Computed values

HSE06+D3 run on Zr2Se3Te (space group Cm, No. 8) finished: lattice constant a = 26.82 Å, lattice parameter b = 3.827 Å, c-axis lattice parameter = 6.618 Å, ρ = 5.517 g/cm³, mean nearest-neighbor separation = 2.713 Å, conventional unit-cell parameter β = 104.2 °
DFT (r2SCAN) run on Ba2GeP2 (space group P2_1/c, No. 14) finished: lattice constant a = 8.619 Å, lattice parameter b = 9.597 Å, c-axis lattice parameter = 7.541 Å; vs measured: a = 8.553, b = 9.515, c = 7.481 Å (on the paper's own axes)
r2SCAN+D3(BJ) run on Hf2ZrS4Te2 (space group P3m1) finished: lattice constant a = 3.740 Å, c-axis lattice parameter = 18.65 Å
DFT (r2SCAN) run on Ba2LaTi3O9 (space group P2/m, No. 10) finished: lattice constant a = 5.628 Å, lattice parameter b = 3.966 Å, c-axis lattice parameter = 8.884 Å
DFT (r2SCAN) run on B2 VRu (space group Pm-3m), Cu substituting for V, 1 in 16 finished: lattice constant a = 2.983 Å, ⟨d_NN⟩ (dopant site, 8-fold coordination) = 2.626 Å, ΔV_atom/V_atom = -0.366 %
DFT (r2SCAN) run on Cu2HgSiS4 (space group Pmn2_1, No. 31) finished: lattice constant a = 7.610 Å, lattice parameter b = 6.448 Å, c-axis lattice parameter = 6.266 Å; vs measured: a = 7.592, b = 6.484, c = 6.269 Å (cell quoted from ICSD entry 627928, on the paper's own axes)
DFT (r2SCAN) run on NiAu5 (space group C2/m, No. 12) finished: lattice constant a = 9.665 Å, lattice parameter b = 2.954 Å, c-axis lattice parameter = 7.467 Å, ρ = 17.61 g/cm³, mean nearest-neighbor separation = 2.701 Å, conventional unit-cell parameter β = 112.6 °
DFT (r2SCAN) run on sodium hydrogen fluoride (space group R-3m, No. 166), Cd-on-Na substitution (CdNa), 1 of 8 replaced finished: lattice constant a = 3.473 Å, c-axis lattice parameter = 13.79 Å, ⟨d_NN⟩ (dopant site, 6-fold coordination) = 2.514 Å, ΔV_atom/V_atom = 4.872 %
DFT (r2SCAN) run on Cs2RbAlCl6 (space group No. 225), potassium on the rubidium site, 1 in 4 finished: lattice constant a = 10.80 Å, ⟨d_NN⟩ (dopant site, 6-fold coordination) = 3.034 Å, ΔV_atom/V_atom = -1.303 %
DFT (r2SCAN) run on ZnGeH6 (space group R-3), Li substituting for Zn, 1 in 4 finished: lattice constant a = 4.568 Å, c-axis lattice parameter = 12.10 Å, ⟨d_NN⟩ (dopant site, 6-fold coordination) = 1.957 Å, ΔV_atom/V_atom = -9.555 %
hybrid DFT (HSE06) run on silicon dioxide (space group Ibam, No. 72), Re-on-Si substitution (ReSi) (site 1 of 2), 1 of 12 replaced finished: lattice constant a = 5.075 Å, lattice parameter b = 11.19 Å, c-axis lattice parameter = 8.765 Å, ⟨d_NN⟩ (dopant site, 4-fold coordination) = 1.875 Å, ΔV_atom/V_atom = 1.586 %
HSE06+D3 run on silicon ditelluride (space group P2_1/c, No. 14) finished: lattice constant a = 6.917 Å, lattice parameter b = 9.145 Å, c-axis lattice parameter = 6.686 Å, ρ = 4.521 g/cm³, mean nearest-neighbor separation = 2.507 Å, conventional unit-cell parameter β = 100.3 °; vs measured: SiTe2 (CdI2 type, P-3m1): density = 4.39 g/cm³ (pycnometry)
DFT (r2SCAN) run on YPd4Au3 (space group Pmma, No. 51), Pt-on-Au substitution (PtAu) (site 2 of 3), 1 of 12 replaced finished: lattice constant a = 9.276 Å, lattice parameter b = 6.016 Å, c-axis lattice parameter = 4.884 Å, ⟨d_NN⟩ (dopant site, 12-fold coordination) = 2.898 Å, ΔV_atom/V_atom = -0.422 %
DFT (r2SCAN) run on In6AlPAs6 (space group Imm2, No. 44), S-on-As substitution (SAs) (site 3 of 3), 1 of 12 replaced finished: lattice constant a = 4.244 Å, lattice parameter b = 30.00 Å, c-axis lattice parameter = 6.010 Å, ⟨d_NN⟩ (dopant site, 4-fold coordination) = 2.649 Å, ΔV_atom/V_atom = 0.554 %
DFT (r2SCAN) run on ZrNbAlC (space group P6_3mc, No. 186), In-on-Al substitution (InAl), 1 of 8 replaced finished: lattice constant a = 3.199 Å, c-axis lattice parameter = 14.41 Å, ⟨d_NN⟩ (dopant site, 12-fold coordination) = 3.104 Å, ΔV_atom/V_atom = 0.909 %
DFT (r2SCAN) run on CdZn3S2Te2 (space group R3m, No. 160) finished: lattice constant a = 4.131 Å, c-axis lattice parameter = 41.13 Å
DFT-PBEsol run on Ta2Nb2C3, (11-20) film, about 8 Å thick (on the ordered crystal's own axes) finished: lattice constant a = 5.393 Å, lattice parameter b = 10.31 Å, mean nearest-neighbor separation = 2.097 Å, distance between the outermost atomic planes = 6.274 Å
DFT (r2SCAN) run on kesterite Cu2ZnGeS4 (space group I-4), Sc substituting for Zn, 1 in 5 finished: lattice constant a = 5.316 Å, c-axis lattice parameter = 10.68 Å, ⟨d_NN⟩ (dopant site, 4-fold coordination) = 2.456 Å, ΔV_atom/V_atom = 1.785 %
r2SCAN+D3(BJ) run on ZrTiSe2S2 (space group P2/m, No. 10) finished: lattice constant a = 6.248 Å, lattice parameter b = 3.609 Å, c-axis lattice parameter = 11.86 Å, ρ = 4.486 g/cm³, mean nearest-neighbor separation = 2.501 Å, conventional unit-cell parameter β = 90.11 °
DFT (r2SCAN) run on KInBr3 (space group P-3, No. 147), Si-on-In substitution (SiIn) (site 2 of 2), 1 of 8 replaced finished: lattice constant a = 8.566 Å, c-axis lattice parameter = 10.94 Å, ⟨d_NN⟩ (dopant site, 4-fold coordination) = 2.522 Å, ΔV_atom/V_atom = -0.023 %
DFT (r2SCAN) run on Cu3AsSe4 (space group P-43m, No. 215), Br-on-Se substitution (BrSe), 1 of 16 replaced finished: lattice constant a = 5.578 Å, ⟨d_NN⟩ (dopant site, 4-fold coordination) = 2.658 Å, ΔV_atom/V_atom = 1.073 %
DFT (r2SCAN) run on PdNiGe (space group P31m, No. 157), Sn-on-Ge substitution (SnGe) (next to 6 Ni and 3 Pd), 1 of 9 replaced finished: lattice constant a = 6.230 Å, c-axis lattice parameter = 3.659 Å, ⟨d_NN⟩ (dopant site, 9-fold coordination) = 2.544 Å, ΔV_atom/V_atom = 2.212 %
DFT (r2SCAN) run on Pb6SSeTe4 (space group P1, No. 1) finished: lattice constant a = 4.521 Å, lattice parameter b = 9.153 Å, c-axis lattice parameter = 10.07 Å
DFT (r2SCAN) run on Hg2Zn5Te7 (space group I-4m2) finished: lattice constant a = 4.400 Å, c-axis lattice parameter = 44.01 Å
DFT (r2SCAN) run on ZrAu (space group P4/nmm, No. 129) finished: lattice constant a = 3.540 Å, c-axis lattice parameter = 6.356 Å
DFT (r2SCAN) run on BaGa4 (space group I4/mmm, No. 139), Ca-on-Ba substitution (CaBa), 1 of 5 replaced finished: lattice constant a = 4.522 Å, c-axis lattice parameter = 10.71 Å, ⟨d_NN⟩ (dopant site, 16-fold coordination) = 3.447 Å, ΔV_atom/V_atom = -2.122 %
DFT (r2SCAN) run on RbLiTe (space group P4/nmm, No. 129) finished: lattice constant a = 4.958 Å, c-axis lattice parameter = 7.953 Å
DFT-PBEsol run on DyTi2Ga4 (space group I4/mmm, No. 139) finished: lattice constant a = 6.677 Å, c-axis lattice parameter = 5.382 Å; vs measured: a = 6.717, c = 5.482 Å (YbMo2Al4 type)
DFT-PBEsol run on TbRuGa3 (space group Pm-3m, No. 221) finished: lattice constant a = 6.328 Å
r2SCAN+rVV10 run on NbMo2Se2Te4 (space group P3m1, No. 156), I-on-Te substitution (ITe) (site 3 of 4), 1 of 16 replaced finished: lattice constant a = 3.516 Å, c-axis lattice parameter = 21.03 Å, ⟨d_NN⟩ (dopant site, 3-fold coordination) = 2.761 Å, ΔV_atom/V_atom = -0.616 %
DFT-PBEsol run on RbKCuAs (space group Ama2) finished: lattice constant a = 5.934 Å, lattice parameter b = 7.569 Å, c-axis lattice parameter = 10.23 Å, ρ = 3.803 g/cm³, mean nearest-neighbor separation = 2.881 Å, mean K–neighbor distance (15 nearest neighbors) = 3.702 Å
DFT (r2SCAN) run on Mg2Cd4Se3Te3 (space group Cm, No. 8), Zn-on-Mg substitution (ZnMg) (next to 3 Se and 1 Te), 1 of 6 replaced finished: lattice constant a = 16.45 Å, lattice parameter b = 4.442 Å, c-axis lattice parameter = 10.58 Å, ⟨d_NN⟩ (dopant site, 4-fold coordination) = 2.573 Å, ΔV_atom/V_atom = -0.785 %